Simulation summary

[DFT-PBEsol] ordered In0.2Ga0.4Al0.4N in I-4m2 (remark: without LO-TO splitting): maximum zone-center phonon frequency (no LO-TO splitting) = 744 cm-1
[DFT-PBEsol] Ag2CuSn in Amm2 (remark: without LO-TO splitting): maximum zone-center phonon frequency (no LO-TO splitting) = 179 cm-1
[vdW-DF3-opt2] calcium trisulfide (CaS3) in Aea2 (remark: without LO-TO splitting): maximum zone-center phonon frequency (no LO-TO splitting) = 462 cm-1
[DFT-PBEsol] PtNiSi in F-43m (remark: without LO-TO splitting): maximum zone-center phonon frequency (no LO-TO splitting) = 374 cm-1
[PET-OMAD-S (machine-learned potential)] ordered Ba0.5Sr0.5MoO4 in Pm, +0.8% biaxial strain parallel to (100) (remark: without LO-TO splitting): maximum zone-center phonon frequency (no LO-TO splitting) = 900 cm-1; vs observed: unstrained Ba0.5Sr0.5MoO4 (alloy, I41/a): highest zone-centre phonon 892 cm⁻¹ (FT-Raman)
[DFT-PBEsol] ordered Zr0.5Ti0.5O2 in I-4m2 (remark: without LO-TO splitting): maximum zone-center phonon frequency (no LO-TO splitting) = 655 cm-1; vs observed: Zr0.5Ti0.5O2 (alloy, Pbcn): highest zone-centre phonon 799 cm⁻¹ (Raman spectroscopy)
[MACE-MPA-0 (machine-learned potential)] Ti3Te in Cmcm (remark: without LO-TO splitting): maximum zone-center phonon frequency (no LO-TO splitting) = 208 cm-1
[DFT-r2SCAN] La2PtAl3 in R-3m (remark: without LO-TO splitting): maximum zone-center phonon frequency (no LO-TO splitting) = 308 cm-1
[DFT-r2SCAN] AuBiOTe in P4/nmm, using the AgBiOTe cell parameters (remark: without LO-TO splitting): maximum zone-center phonon frequency (no LO-TO splitting) = 350 cm-1
[DFT-r2SCAN] Ni3N in P6322, +1.2% biaxial strain in the (10-10) plane (remark: without LO-TO splitting): maximum zone-center phonon frequency (no LO-TO splitting) = 622 cm-1
[DFT-PBEsol] Na4H4TeS3 in Cm (remark: without LO-TO splitting): maximum zone-center phonon frequency (no LO-TO splitting) = 3995 cm-1
[rVV10] In2PbGeTe2 in Cm (remark: without LO-TO splitting): maximum zone-center phonon frequency (no LO-TO splitting) = 203 cm-1